Simulation summary

Within PBEsol, TaWSi4 (P4/mmm) is found to have a 300 K lattice-scattering resistivity in the basal plane of 11.19 μΩ cm, a phonon-induced electrical resistivity in the c direction at room temperature of 39.73 μΩ cm, a λ_ep of 0.183 and a conduction-electron mean free path at room temperature of 15.78 nm. A15 Mo3Ga was studied in LDA, where its density of electronic states g(E) within roughly 0.2 eV on either side of the Fermi level equals 0.447 states/eV per atom. Within r2SCAN, TaNbGe2 (P-6m2) is found to have a theoretical band gap of 0.00 eV. In the lab, TlI (Cmcm) shows a volume of 38.86 Å³/atom (diffraction). Within revTPSS, orthorhombic TlI (Cmcm) is found to have an atomic volume of 38.9 Å3/atom. Measurements on Na (Im-3m) at ambient pressure find a C44 of 4.31 GPa (single crystal, 300 K) and a Poisson's ratio of 0.34. cubic Na (Im-3m) (at 2 GPa) was studied in PBEsol, where its C44 equals 8.68 GPa and its Poisson's ratio (Hill) equals 0.374. Within Stillinger-Weber (force field), cubic CdS (F-43m) (+1.2% biaxial strain in the (001) plane) is found to have an energy relative to the unstrained structure of 2.601 meV atom⁻¹ and a mean biaxial stress (tension positive) of 1.376 GPa. When SiC (4H, P63mc) is measured, the density is 3.21 g/cm³. trigonal SiC (P3m1) was studied in PBEsol, where its calculated density equals 3.096 g/cm³, its average distance from each atom to its closest neighbor equals 1.797 Å, its cell parameter a equals 3.083 Å, its length of lattice vector c equals 7.836 Å and its average of the 4 shortest interatomic distances from the C site equals 1.847 Å. GeC (R-3m) (+2.4% uniaxial strain along [0001]) was studied in LDA (remark: doubtful: the gap is so narrow that the bands may be inverted), where its electron band mass equals 0.29 m0. WC-type NbN (P-6m2) (-1% biaxial strain in the (11-20) plane) was studied in PBEsol, where its ε_⊥ (normal to the (11-20) plane) equals 0.610 %. Within r2SCAN, trigonal Zr2VN3 (P-3m1) (remark: doubtful) is found to have a C33 of 441.4 GPa, a C44 of 187.2 GPa, a free-carrier plasma energy averaged over all directions of 5.612 eV, a basal-plane Drude plasma energy ħω_p of 5.605 eV, a Drude ħω_p (c-axis component) of 5.625 eV and a direction-averaged resistivity scaling figure of merit (ρ_0λ) of 8.602 10⁻¹⁶ Ω m². Measurements on KI (Fm-3m) find a band gap of 6.3 eV. Within HSE06@PBE, cubic KI (Fm-3m) is found to have a theoretical band gap of 4.91 eV. Within PBEsol, trigonal Zr2N2S (P-3m1) (+1% biaxial strain in the (0001) plane) is found to have a hole effective mass (harmonic mean over directions) of 0.421 m0, a Voigt–Reuss–Hill shear modulus of 82.54 GPa, a Young's modulus (Voigt–Reuss–Hill average) of 211.3 GPa, a C11 of 270.4 GPa and a C12 of 130.7 GPa. When HfB2 (P6/mmm) is measured, the Poisson's ratio is 0.12 (polycrystal) and the Debye temperature is 550 K. Within PBEsol, AlB2-type HfB2 is found to have a C33 of 475.4 GPa, a C44 of 276.3 GPa, a Poisson's ratio (Hill) of 0.133, a longitudinal sound speed in the polycrystalline material of 7.309 km/s, a S-wave velocity of the polycrystalline material of 4.755 km/s and a θ_D^el of 726.5 K. tetragonal Ga2AlBN4 (P-42m) (+1.5% biaxial strain in the (001) plane) was studied in PBEsol, where its cell parameter a equals 4.317 Å, its length of lattice vector c equals 4.175 Å, its calculated density equals 4.979 g/cm³, its average distance from each atom to its closest neighbor equals 1.750 Å, its minimum distance from Al to its nearest neighbors equals 1.899 Å and its d_max from Al to its first coordination shell equals 1.899 Å. In the lab, unstrained AlP (F-43m) shows a band gap of 2.5 eV. Within B3LYP, cubic AlP (+2% uniaxial strain along [111], other dimensions held) is found to have a theoretical band gap of 2.94 eV. Within r2SCAN, D022 VAl3 (I4/mmm) (-0.8% uniaxial strain along [110]) (remark: without LO-TO splitting) is found to have a highest phonon wavenumber at q = 0 (without LO–TO splitting) of 415 cm⁻¹.